1. ferroelectric LiNbO$_{3}$ in #161, -1.2% [0001] uniaxial strain: DFT (PBEsol) (remark: without LO-TO splitting) top optical phonon 879 cm⁻¹ [expt.: unstrained LiNbO3 (R-3): highest zone-centre phonon = 738 cm⁻¹ (powder, Raman scattering)]
2. AlB$_{2}$GaN$_{4}$ in #160, under an applied pressure of 6 GPa: DFT (r2SCAN) (remark: without LO-TO splitting) top optical phonon 1183 cm⁻¹
3. AgGaSe$_{4}$Si in #82: DFT (PBEsol) (remark: without LO-TO splitting) top optical phonon 409 cm⁻¹
4. 2H-Ge, applied [0001]–[11$\bar{2}$0] shear of +3%: DFT (r2SCAN) (remark: without LO-TO splitting) top optical phonon 295 cm⁻¹ [expt.: unstrained Ge (4-layer polytype, P63/mmc): highest zone-centre phonon = 299 cm⁻¹ (powder, Raman)]
5. As$_{4}$Ga$_{3}$In$_{4}$P$_{3}$ in #160, -3% [0001] uniaxial strain: DFT (PBEsol) (remark: without LO-TO splitting) top optical phonon 366 cm⁻¹
6. Al$_{3}$InSb$_{4}$ in #156, under biaxial strain of +3% in the (11$\bar{2}$0) plane, other dimensions fixed: PET-OMat-S (machine-learned potential) (remark: without LO-TO splitting) top optical phonon 285 cm⁻¹
7. r-BN, under an applied pressure of 1.5 GPa: rev-vdW-DF2 (remark: without LO-TO splitting) top optical phonon 1352 cm⁻¹ [expt.: BN (rhombohedral, ABC stacking, R3m) at ambient pressure: highest zone-centre phonon = 1366 cm⁻¹ (powder, Raman spectroscopy)]
8. BaMgTe2 in R3m: MACE-MPA-0 (machine-learned potential) (remark: without LO-TO splitting) top optical phonon 213 cm⁻¹